Calculated properties

In the lab, LiZnP (F-43m) shows a volume of 16.08 Å³/atom (diffraction). When lithium zinc phosphide (LiZnP) in #129 is calculated with r2SCAN, the volume is 16 Å³ per atom.
In the lab, K2GeF6 (P-3m1) shows a volume of 14.13 Å³/atom (diffraction). We ran r2SCAN+rVV10 on potassium fluorogermanate (K2GeF6) in #164 and found that its volume is 14 Å³ per atom.
We ran r2SCAN+rVV10 on cesium hexafluorostannate(IV) (Cs2SnF6) in #164 and found that its volume is 19 Å³ per atom.
We ran r2SCAN on MgSnF6 in Fm-3m and found that its volume is 15 Å³ per atom.
Experiment gives KLiTe (P4/nmm) a volume of 30.12 Å³/atom (diffraction). When KLiTe in #129 is calculated with r2SCAN, the volume is 30 Å³ per atom.
When half-Heusler lithium zinc antimonide is calculated with r2SCAN+rVV10, the volume is 21 Å³ per atom.
When Ca2BiCl in R-3m is calculated with r2SCAN+rVV10, the volume is 30 Å³ per atom.
When Cs2TlAlF6 in #225 is calculated with r2SCAN, the volume is 18 Å³ per atom.
When Sr2AlNbO6 in Fm-3m is calculated with r2SCAN, the volume is 12 Å³ per atom.
When yttrium oxide bromide (YOBr) in #129 is calculated with r2SCAN+D4, the volume is 20 Å³ per atom.
Measurements on Nb3In (Pm-3n) find a volume of 18.64 Å³/atom (diffraction). We ran r2SCAN on Nb3In in #223 and found that its volume is 19 Å³ per atom.
When double perovskite Ba2YSbO6 is calculated with r2SCAN, the volume is 15 Å³ per atom.